Simulation summary

[HSE06] NdS (Fm-3m), -2.4% uniaxial strain along [001]: calculated VBM–CBM gap = 0.00 eV; vs expt.: unstrained NdS (NaCl type, Fm-3m): band gap = 0 eV (a metal, no gap)
[GW (G0W0@PBE)] GeZrO4 (#115): calculated smallest direct gap = 2.044 eV
[r2SCAN] cubic double perovskite Sr2CdWO6 (#225), P = 2 GPa (remark: doubtful): hole eff. mass (directional harmonic avg.) = 0.620 m0
[PBEsol] VPtTe4 (vanadium platinum telluride) (#164): calculated VBM–CBM gap = 0.00 eV
[PBEsol] TiPtSi2 (titanium platinum silicide) (#31), -1.5% (001) biaxial strain: near-Fermi-level density of states (DOS, window half-width ≈ 0.2 eV) = 0.440 states/eV per atom
[MACE-MPA-0 (machine-learned potential)] ThP2C (#166): atomic volume = 16.7 Å^3/atom
[PBEsol] simple cubic elemental bismuth (remark: doubtful): near-Fermi-level density of states (DOS, window half-width ≈ 0.4 eV) = 0.637 states/eV per atom
[r2SCAN] Sb2Se2Te, two-dimensional crystal, isotropic in-plane strain of +3%: mean normal membrane stress (tension positive) = 2.427 N/m
[PBE0@PBE] MoSTe (#8): calculated VBM–CBM gap = 1.73 eV
[PET-MAD-S 1.6 (machine-learned potential)] Cs2PNO6 (#6), -1% (100) biaxial strain (remark: doubtful: it relaxed to a cell whose proportions differ from the given one's by over 8%): atomic volume = 21.4 Å^3/atom
[PBE] zero-dimensional perovskite tetracesium lead hexabromide: atomic volume = 45.4 Å^3/atom; vs expt.: volume = 42.84 Å³/atom (diffraction)
[PBE] DyYNi4Si4 (dysprosium yttrium nickel silicide) (#123): E_form = -0.86 eV atom⁻¹
[MACE-MPA-0 (machine-learned potential)] Al2AsSb (P3m1): second-order elastic constant C44 = 25.85 GPa
[MEAM (force field)] Fe3Co5 (Pmm2), +1.6% biaxial strain in the (010) plane: atomic volume = 11.7 Å^3/atom
[PBEsol] CdZnS2 (cadmium zinc sulfide) (#156), +1% uniaxial strain parallel to [0001]: atomic volume = 22.0 Å^3/atom
[revPBE+D3] GaAlAs2 (gallium aluminum arsenide) (#26): atomic volume = 23.3 Å^3/atom
[PBE] Sr2HfZrO6 (strontium hafnium zirconium oxide) (#123): atomic volume = 14.4 Å^3/atom
[PBE] NbWS4, sheet: electron work function = 5.90 eV
[HSE06@PBE] CdTe2 (cadmium telluride) (#205): calculated VBM–CBM gap = 0.96 eV; vs expt.: CdTe2 (Pa-3): band gap = 1.08 eV (film, indirect gap)
[r2SCAN] cubic fluorite tin(IV) oxide: incompressibility = 228 GPa; vs expt.: SnO2 (rutile, P42/mnm): bulk modulus = 218 GPa (K' fixed at 7)
[PBE] ScTaO4 (P21/c), -1.2% biaxial strain in the (001) plane: calculated smallest direct gap = 3.794 eV
[rSCAN] intermetallic YGa3 (#221) (remark: doubtful): ⟨vF⟩ = 6.902 10⁵ m/s
[PBE] Sc2CS (#156): E_form = -0.93 eV atom⁻¹
[PET-OMAD-S (machine-learned potential)] SnPb4CGe4 (#160): lowest zone-centre optic mode frequency (negative when imaginary) = 19.45 1/cm